Computed values

We ran HSE06 on the rubidium calcium arsenide RbCaAs (P4/nmm) and found that its computed min. direct gap is 2.193 eV.

We ran HSE06 on B<sub>7</sub>P<sub>2</sub>As<sub>3</sub>Sb<sub>2</sub> (R3m) and found that its computed min. direct gap is 2.084 eV.

When zinc telluride (ZnTe) (P6<sub>4</sub>22) ((11-20) in-plane biaxial strain of +2.4%) is calculated with HSE06, the computed min. direct gap is 1.249 eV, the ΔE vs. the undeformed cell is 9.267 meV/atom and the avg. in-plane stress (+ = tension) is 2.313 GPa. Experiment gives unstrained ZnTe (F-43m) a band gap of 2.39 eV (2 K).

We ran rev-vdW-DF2 on the lead zinc tin telluride Pb<sub>3</sub>ZnSnTe<sub>5</sub> (R3m) (lattice fixed to that of Pb<sub>3</sub>CdSnTe<sub>5</sub>) (remark: doubtful: this method may have relaxed the cell to another structure than the given one) and found that its computed min. direct gap is 0.631 eV.

We ran HSE03 on Ga<sub>3</sub>Al<sub>2</sub>As<sub>4</sub>Sb (R3m) and found that its computed min. direct gap is 0.510 eV.

When Ga<sub>2</sub>SeTe<sub>2</sub> (Imm2) (under 4 GPa pressure) is calculated with HISS, the computed min. direct gap is 2.064 eV. In experiments on Ga2SeTe2 (defect zincblende, vacancies without long-range order, F-43m) at ambient pressure, the band gap is 1.27 eV (optical transmission and reflectance).

When the gold bismuth sulfide AuBiS<sub>2</sub> (R-3m) ((0001) in-plane biaxial strain of -0.75%) is calculated with GW (G₀W₀@HSE06), the computed min. direct gap is 2.378 eV.

When InAl3AsSb3 (R3m) (on the lattice of InAl3PSb3) is calculated with SCAN, the computed min. direct gap is 0.988 eV.

We ran HSE06 on monoclinic Ge3SSeTe (Cm) and found that its computed min. direct gap is 0.655 eV.

We ran HSEsol on the sodium silver sulfide NaAgS (F-43m) and found that its computed min. direct gap is 1.263 eV.

We ran LDA on the magnesium cadmium zinc oxide Mg<sub>5</sub>CdZn<sub>2</sub>O<sub>8</sub> (P4/mmm) (under 10 GPa pressure) and found that its computed min. direct gap is 2.947 eV.

We ran PBEsol on InAl2P2Sb (Cm) (-1.2% uniaxial strain along [100]) and found that its computed min. direct gap is 1.006 eV.

When CaLa2ZrO6 (R3) (on the lattice of SrLa2ZrO6) is calculated with r²SCAN, the computed min. direct gap is 4.884 eV.

We ran TASK on MgLu2GeO6 (R3) (+2.4% biaxial strain in the (0001) plane, other dimensions held) and found that its computed min. direct gap is 5.695 eV.

We ran HSE06 on GeBi<sub>2</sub>Se<sub>4</sub> (R-3m) and found that its computed min. direct gap is 0.887 eV.

We ran HSE06 on the tungsten molybdenum telluride WMo<sub>3</sub>Te<sub>8</sub> (Imm2) ((010) in-plane biaxial strain of -1.5%) and found that its computed min. direct gap is 1.302 eV.